Simulation summary

- ordered Cs0.5K0.5GeCl3 in P4/mmm, on the lattice of CsRbGe2Cl6: DFT-r2SCAN calculated minimum direct band gap 0.767 eV
- hexagonal tungsten trioxide in P6/mmm, +0.5% uniaxial strain along [11-20]: HSE06@PBE calculated minimum direct band gap 2.889 eV [experiment: unstrained WO3 (P21/c): smallest direct gap = 3.5 eV (direct optical gap, photoelectrochemical)]
- AlB5N6 in P3m1: PBE+D3 calculated minimum direct band gap 4.623 eV
- ordered Pb2AlTa0.5Nb0.5O6 in I4/mmm, on the lattice of Ba4Al2TaNbO12: DFT-PBE (remark: doubtful) calculated minimum direct band gap 1.431 eV
- In5P4As in R3m: DFT-PBEsol calculated minimum direct band gap 0.240 eV
- ordered Ge0.25Si0.75 in R3m, -2% biaxial strain in the (0001) plane: GW (G₀W₀@PBE) calculated minimum direct band gap 2.053 eV
- ordered Ga0.5Al1.5O3 in Cm, +1.6% uniaxial strain along [001]: HSE06@PBE calculated minimum direct band gap 5.934 eV [experiment: Ga0.5Al1.5O3 (alloy, R-3c): band gap = 7.88 eV (film, XPS energy-loss onset)]
- Al3GaAs4 in P-43m, -2.25% biaxial strain in the (111) plane, other dimensions held: DFT-r2SCAN calculated minimum direct band gap 1.585 eV [experiment: unstrained Ga0.25Al0.75As (alloy, F-43m): smallest direct gap = 2.42 eV (300 K, Schottky barrier photoresponse)]
- ordered CsPbI1.5Br1.5 in Pmm2: revPBE calculated minimum direct band gap 1.486 eV [experiment: CsPbI1.5Br1.5 (alloy, Pnma): band gap = 2.17 eV (film, 295 K, optical absorption)]
- LaAs (lanthanum arsenide) in F-43m: HSE06+D3(BJ)+SOC calculated minimum direct band gap 2.017 eV
- CsHClF in Ima2: DFT-PBEsol calculated minimum direct band gap 5.166 eV
- β-quartz germanium dioxide: HSEsol calculated minimum direct band gap 5.208 eV [experiment: GeO2 (rutile, P42/mnm): band gap = 4.68 eV (10 K, optical absorption)]